First-principles data

compound, symmetry, case, method, result, experimental value
B1 zirconium nitride, -, -, DFT-PBEsol, density of states within about 0.2 eV of the Fermi level 0.320 states/eV per atom; mean Fermi velocity 10.51 10⁵ m/s, -
C1 Cs1 N1 S1, No. 62, -, HSE06@PBE, calculated band gap 5.5 eV, -
C2 Hf5 N3, No. 12, "Se atom occupying a N lattice site (site 2 of 2), substituted fraction x = 1/9", rSCAN, density of states within about 0.4 eV of the Fermi level 0.230 states/eV per atom, -
Ni3 Ta1, No. 59, -, DFT-PBE, volume 12 Å³ per atom, volume 12.34 Å³/atom (diffraction)